Compound, Space group, Case, observed, Functional, Remark, Result
HgMgGe2As4, #82, -, -, r2SCAN+D3(BJ), -, electron effective mass 0.04 electron masses
NbTlOBr4, #5, at a pressure of 4 GPa, -, r2SCAN+rVV10, without LO-TO splitting, highest zone-center phonon 646 cm⁻¹
ZnMg4S5, #166, -, -, PBEsol, -, volume 17.1 Å³ per atom
GaSrN, #129, -, -, HSE12s, -, theoretical band gap 0.00 eV
TlKO2, #166, -, -, optB88-vdW, without LO-TO splitting, highest zone-center phonon 418 cm⁻¹
Te4SbAs3I4, Cm, -, -, SevenNet-l3i5+D3(BJ) (machine-learned potential), -, formation energy -0.29 eV per atom
4Hb-tantalum disulphide, -, (0001) in-plane biaxial strain of -0.5%, -, rVV10, -, "density of states within about 0.4 eV of the Fermi level 0.540 states/eV per atom; energy relative to the unstrained cell 0.690 meV/atom; mean in-plane stress, positive in tension -1.133 GPa"
BaCd4La, F-43m, -, -, PBEsol, -, bulk modulus 46 GPa
SnGe, P-3m1, -, -, MACE-MPA-0 (machine-learned potential), -, volume 29.6 Å³ per atom
Sn4GeTe5, I4, +1.12% shear strain between [100] and [001], -, PBEsol, -, lowest optical phonon at the zone centre (negative if imaginary) 30.45 cm⁻¹
SiSe2 (silicon(IV) selenide), #205, -, "SiSe2 (Ibam): formation enthalpy -180 kJ/mol (298 K, thermochemical tables)", rev-vdW-DF2, -, formation energy -0.02 eV per atom
MgSrBa2, #216, -, -, r2SCAN, -, volume 46.9 Å³ per atom
Al4RhNi2Co, #47, -, -, r2SCAN, -, formation energy -0.74 eV per atom
Mo2WTaC4, #10, -, -, r2SCAN, -, formation energy -0.07 eV per atom
Y4S4TeSe, #12, -, -, r2SCAN+D3(BJ), -, formation energy -2.31 eV per atom
Zr3C2, #160, -, -, PBEsol, -, phonon-limited resistivity at 300 K 39.5 μΩ cm
Fe2Mn2ZrHfP4, #21, -, -, PBEsol, -, density of states within about 0.4 eV of the Fermi level 0.634 states/eV per atom; shear modulus (Hill average) 117.3 GPa; Young's modulus (Hill average) 299.2 GPa; highest zone-centre vibration of the computed cell 476.2 cm⁻¹; energy of mixing from ZrMnFeP2 and HfMnFeP2 in the I-4m2 structure 0.500 meV/atom; Poisson's ratio (Hill average) 0.276
NiCuBa2O4, #12, (001) in-plane biaxial strain of -3%, -, GW (G0W0@r2SCAN), -, theoretical band gap 2.02 eV
SrLiAs, #129, -, -, GAM, -, shear modulus (Hill average) 25.11 GPa; Young's modulus (Hill average) 60.16 GPa; elastic constant C11 74.30 GPa; elastic constant C12 11.69 GPa; elastic constant C13 20.98 GPa
Y3Zn, P4/mmm, -, -, PBEsol, -, density of states within about 0.4 eV of the Fermi level 1.235 states/eV per atom
InZn2LiO4, #121, -, -, r2SCAN, -, density 5.339 g/cm³; mean distance to the nearest neighbour 1.988 Å; lattice constant a 4.577 Å; lattice constant c 9.399 Å; mean distance from the In site to its 4 nearest neighbours 2.066 Å
Ta5HfN6, #187, lattice parameters set to HfZr5N6 values, -, LDA, -, density of states within about 0.4 eV of the Fermi level 0.321 states/eV per atom
NaAlSiSe4, I-4, -, -, AM05, -, electron effective mass 0.80 electron masses
AuSr2As, #225, -, -, PET-OMAD-S (machine-learned potential), -, longitudinal speed of sound in a polycrystal 3.420 km/s; transverse speed of sound in a polycrystal 1.982 km/s; elastic Debye temperature 219.8 K
IrCoLuGe2, #119, (001) in-plane biaxial strain of -0.75%, -, rev-vdW-DF2, -, volume 16.3 Å³ per atom
Cd4Hg2STe5, P3m1, +2% biaxial strain in the (0001) plane, -, PET-OMAD-S (machine-learned potential), -, volume 33.6 Å³ per atom
In2Ir3CoZr2, #21, (010) in-plane biaxial strain of +3%, -, HSE06, -, magnetic moment 0.17 μB per atom
CdHg2Zn2Se5, R3m, -, -, SevenNet-0 (machine-learned potential), -, elastic constant C44 11.81 GPa; Poisson's ratio (Hill average) 0.362; longitudinal speed of sound in a polycrystal 3.233 km/s; transverse speed of sound in a polycrystal 1.501 km/s; elastic Debye temperature 166.4 K
Rb2SeCl4I2, I4/m, -, -, WC, -, electron effective mass 0.43 electron masses
CsCl-type KH, Pm-3m, +1.2% biaxial strain in the (001) plane, -, optPBE-vdW, -, theoretical band gap 2.40 eV
Pb2Si3C4Ge, #119, -, -, MACE-MPA-0 (machine-learned potential), doubtful: it relaxed to a cell whose proportions differ from the given one's by over 8%, formation energy 0.59 eV per atom
CuPd2Mg, #225, -, -, MACE-MPA-0 (machine-learned potential), without LO-TO splitting, highest zone-center phonon 266 cm⁻¹